DFT results

Within RS-DDH, CB$_{4}$Cl$_{6}$O in R3m is found to have a theoretical E$_{g}$ (direct) of 7.073 eV.
Within r²SCAN, AlScCdSe$_{3}$Te in P1 is found to have a V/N of 30 Å³ per atom.
Al$_{3}$AsSb$_{2}$ in Imm2 was studied in PET-MAD-S 1.6 (machine-learned potential), where its V/N equals 27 Å³ per atom.
Sr2ZnPbTe4 in P2/m was studied in r²SCAN, where its lowest Γ-point phonon frequency excluding acoustic modes (imaginary reported as negative) equals -66.81 cm⁻¹.
Within HSE06, Y$_{4}$N$_{3}$ in I4/mmm is found to have a theoretical band-gap energy of 0.0 eV.
Within r²SCAN, Cd$_{3}$ZnSSe$_{2}$Te in Amm2 is found to have a m$_{e}$* of 0.10 m0.
Within GGA-PBEsol, BiBaK in F$\bar{4}$3m is found to have a m$_{e}$* of 0.18 m0.
Be$_{4}$S$_{3}$O in P$\bar{4}$3m was studied in N12-SX, where its theoretical band-gap energy equals 3.7 eV.
ScCu5S in P4/mmm was studied in GGA-PBEsol, where its formation energy per atom equals 0.0 eV/atom.
Ga$_{2}$Co in P4/mmm (+1% isotropic strain within the (110) plane) was studied in GGA-PBEsol, where its electron-phonon resistivity at 300 K equals 10 μΩ-cm.
Measurements on unstrained FeB (Pnma) find an ordered moment of 1.1 μB (for Fe, 4 K, magnetisation). Within r²SCAN, FeB in Cmcm (+2.4% isotropic strain within the (001) plane) is found to have a DOS near E$_{F}$ (about ±0.2 eV) of 0.482 states/eV per atom, an average Fermi velocity of 3.635 10⁵ m/s, a spin polarisation of the electronic states near the Fermi level of -48.61 %, a max. atomic spin moment m$_{s}$ of 2.136 μB, an E(ε) − E(0) of 14.49 meV per atom and an average of the two in-plane principal stresses (tension taken as positive) of 11.30 GPa.
Zn2STe in P3m1 (+3% uniaxial strain along [11-20], other dimensions held) was studied in GW (G₀W₀@HSE06), where its theoretical E$_{g}$ (direct) equals 1.655 eV.
Within SevenNet-0 (machine-learned potential), Li2AgPSe2S2 in Fmm2 is found to have an incompressibility of 27 GPa.
Within r²SCAN, MoCo2 in Cmcm (at 5 GPa) is found to have a DOS near E$_{F}$ (about ±0.2 eV) of 0.999 states/eV per atom.
full-Heusler Pd$_{2}$MgSb was studied in r2SCAN-L, where its formation energy per atom equals -0.5 eV/atom.
Within PET-MAD-S 1.6 (machine-learned potential), Co$_{2}$CaSi$_{2}$ in I4/mmm (+2.4% isotropic strain within the (001) plane) is found to have an E(ε) − E(0) of 12.27 meV per atom and an average of the two in-plane principal stresses (tension taken as positive) of 5.346 GPa.